DFT results

Zn2PI (P3m1, no. 156) by MACE-MPA-0+D3(BJ) (machine-learned potential) => volume 25.3 Å³/atom
Ta (Im-3m, no. 229) by DFT (LDA) => volume 17.2 Å³/atom; vs measured: volume 18.06 Å³/atom (diffraction)